CsVO(PO4) (P212121): theory against experiment

Volume
- calculated, r²SCAN+U: 17.36 Å³/atom
- expt.: 17.18 Å³/atom (296 K, diffraction)